DFT results

HfTa2N (No. 129) / PBEsol / volume: 14.8 Å^3/atom
rhombohedral BaBiO3 (R-3) / r²SCAN+rVV10 / volume: 16.4 Å^3/atom [lab value: volume 16.52 Å³/atom (diffraction)]
Sc2PdCu (No. 123) / AM05 / volume: 17.1 Å^3/atom
Zr3Ti3Ge2As (No. 189) / HSE06 / volume: 17.8 Å^3/atom
NaLiBe2As2 (P-3m1) / r2SCAN / volume: 17.2 Å^3/atom
Sc3Pd2Cu (No. 123) / r²SCAN+rVV10 / volume: 17.4 Å^3/atom
ZnTlAlSe2STe (P1) / PET-OMat-S (machine-learned potential) / volume: 27.8 Å^3/atom
Ag4AuSn (No. 5) / r²SCAN+SOC / volume: 18.2 Å^3/atom
Nb4Pt (No. 69) / PET-MAD-S 1.6 (machine-learned potential) / volume: 17.5 Å^3/atom
Mg3Y2Sc (No. 123) / r2SCAN / volume: 26.3 Å^3/atom
MgCdTe2 (No. 31) / OFR2 / volume: 33.5 Å^3/atom
Ga2STe2 (Imm2) / LDA / volume: 27.2 Å^3/atom
WMoPt2 (No. 47) / LAK / volume: 15.6 Å^3/atom
Li2BaCaAs2 (No. 164) / r²SCAN+SOC / volume: 23.6 Å^3/atom
Ga2SeTe2 (No. 166) / rVV10 / volume: 26.4 Å^3/atom
Pb3SnTe4 (C2/m) / LDA / volume: 31.7 Å^3/atom
Tl3SeCl (No. 12) / rVV10 / volume: 32.8 Å^3/atom
ZrAgIn (No. 216) / LDA / volume: 21.4 Å^3/atom
Ca6TiS8 (Fm-3m) / PET-OMat-S (machine-learned potential) / volume: 24.0 Å^3/atom
Na2LaYSe4 (No. 10) / PBEsol / volume: 26.3 Å^3/atom
half-Heusler ScPtBi / r2SCAN / volume: 22.8 Å^3/atom
TiWAl (No. 107) / vdW-DF2 / volume: 16.9 Å^3/atom
Sn2Pb2S2TeSe (Pm), +2.4% uniaxial strain along [100] / rVV10 / volume: 30.2 Å^3/atom
La3LuO6 (No. 156), at 15 GPa / HSE06 / volume: 14.0 Å^3/atom
TaSi (No. 63) / HISS / volume: 14.9 Å^3/atom
D022 VNi3 (No. 139) / LAK / volume: 11.4 Å^3/atom [lab value: volume 11.14 Å³/atom (diffraction)]
SrCaZnTe3 (Cmcm) / PBEsol / volume: 30.5 Å^3/atom
Heusler Co2FeSn / PBEsol / volume: 12.9 Å^3/atom
ScPO4 (Cmmm) / PET-OMAD-S (machine-learned potential) / volume: 9.5 Å^3/atom [lab value: ScPO4 (I41/amd): volume 10.43 Å³/atom (diffraction)]
In2Al2PAs3 (No. 115) / PBEsol / volume: 24.8 Å^3/atom
Cd4SSeTe2 (No. 166), at 1.5 GPa / r2SCAN / volume: 24.2 Å^3/atom
InGaN2 (No. 166) / LDA / volume: 10.7 Å^3/atom